Computed values

HSE06 run on cesium silver zirconium selenide Cs₂Ag₂ZrSe₄ (space group #1) finished: volume = 34.9 Å³ per atom
SevenNet-l3i5+D3(BJ) (machine-learned potential) run on Ba3Ga2O6 (space group I4/mmm) finished: volume = 15.8 Å³ per atom
PET-OMat-S (machine-learned potential) run on nickel nitride Ni₂N (space group #136) finished: volume = 9.8 Å³ per atom
PET-MAD-S 1.6 (machine-learned potential) run on PbTaNbV2O11 (space group R3m), +2% biaxial strain in the (0001) plane finished: volume = 15.7 Å³ per atom
PBEsol run on indium gallium phosphide In₃Ga₂P₅ (space group #166) finished: volume = 18.8 Å³ per atom
HSE06 run on MgCu2SiS4 (space group Pmn21), +0.75% biaxial strain in the (100) plane finished: volume = 19.1 Å³ per atom [experiment: unstrained MgCu2SiS4 (Pmn21): volume 18.83 Å³/atom (293 K, diffraction)]
PET-OMat-S (machine-learned potential) run on scandium arsenide Sc₃As₄ (space group #220) finished: volume = 19.6 Å³ per atom
HSE12 run on IrCo₅ intermetallic (space group #189) finished: volume = 13.0 Å³ per atom
PET-MAD-S 1.6 (machine-learned potential) run on AuCd5Ga4 (space group R-3m) finished: volume = 19.8 Å³ per atom
MEAM (force field) run on Ni (space group #225) finished: volume = 10.9 Å³ per atom [experiment: volume 10.94 Å³/atom (diffraction)]
mBEEF run on copper zirconium phosphide CuZrP₂ (space group #129), at a pressure of 6 GPa finished: volume = 14.3 Å³ per atom
MACE-MPA-0 (machine-learned potential) run on CrCo₂ intermetallic (space group #8) finished: volume = 10.7 Å³ per atom
OFR2 run on barium titanium phosphide BaTiP₂ (space group #63) finished: volume = 23.6 Å³ per atom
M06-SX run on MgHg₃SeTe₃ (space group #156) finished: volume = 33.4 Å³ per atom
GFN1-xTB (tight binding) run on vanadium titanium carbide VTi₅C₆ (space group #12) finished: volume = 9.4 Å³ per atom
r²SCAN run on D022 TaAl₃ finished: volume = 15.6 Å³ per atom [experiment: volume 15.75 Å³/atom (293 K, diffraction)]